Q: What does DFT (r2SCAN) give for Sc2B (P63/mmc)?
A: The volume is 17.3 Å3/atom.

Task: estimate the derived from G0W0@HSE06 result for Na13Sn4TcO18 (C2) (start: HSE06).
Answer: one-shot GW bandgap correction ΔEg on top of HSE06 1.35 eV

Q: What does DFT (r2SCAN) give for BaV3Rh5 (C2/m)?
A: The volume is 18.6 Å3/atom.

Task: estimate the PBEsol+DMFT at 600 K result for MnSi2B2O8 (P-3c1) (double counting: following, bands: pbesol, kelvin: 600).
Answer: magnetic-ion share of the DMFT DOS at the gap edge where that share is smaller (0 if gapless or if a wide band sets the gap) 70 %

Task: estimate the DFT (r2SCAN) result for Ru6Si (Cmcm).
Answer: theoretical density 11.06 g/cc, decomposition energy ΔEd (compound minus competing phases) 143 meV/atom, cohesive energy 6.11 eV atom⁻¹ and N(EF) 0.70 per eV per atom

Q: What does DFT (r2SCAN) give for the (113) surface plane of Mn4Ir2Zn2C (P4/mmm)?
A: The specific surface energy is 1.98 J/m^2.

Task: estimate the r2SCAN+rVV10 result for potassium monophosphide (P212121).
Answer: theoretical density 2.14 g/cc, decomposition energy ΔEd (compound minus competing phases) -10 meV/atom and cohesive energy 2.80 eV atom⁻¹

Task: estimate the r2SCAN+U result for AgMo2O2(PO4)(P2O7) (P21/c) (remark: not an altermagnet, but too close in energy to one to be ranked).
Answer: transport spin polarization for the optimal current direction 0.00 %, maximal altermagnetic spin-splitting energy 0.00 eV and mean altermagnetic spin-splitting energy ⟨ΔE⟩ 0.000 eV

Task: estimate the DFT (r2SCAN) result for the (10-17) surface of Ba6Ni3ScHfOsO18 (R3m) (remark: may be polar).
Answer: specific surface energy 1.18 J/m^2

Task: estimate the DFT (r2SCAN) result for Cs2Cm2O5 (P2/m) (remark: the magnetic order is undecided).
Answer: highest magnetic moment on any atom 6.15 μB, μ0M 0.88 T, absolute spin polarisation at the Fermi level 95 % and FM stabilisation energy against the most favourable competing order 0.0 meV per magnetic atom

Task: estimate the r2SCAN+rVV10 result for Zn3NiTe5 (Cmc21).
Answer: total magnetic moment per atom 0.00 μB/atom

Task: estimate the r2SCAN+U result for iron(III) fluoride (P21/m).
Answer: volume 14.1 Å3/atom
As measured, FeF3 (R-3c) has a volume of 12.98 Å³/atom (diffraction).

Task: estimate the r2SCAN+U+rVV10 result for MoF5 (C2/m).
Answer: volume 13.3 Å3/atom
When it is measured, the volume is 14.65 Å³/atom (diffraction).

Task: estimate the r2SCAN+rVV10 result for the (331) surface plane of YPtAuZn (F-43m).
Answer: specific surface energy 1.19 J/m^2

Task: estimate the r2SCANh result for lithium iron fluorosulfate (P-1).
Answer: volume 11.0 Å3/atom

Task: estimate the r2SCAN+D4 result for Nb2O3I4 (C2/c).
Answer: total magnetic moment per atom 0.00 μB/atom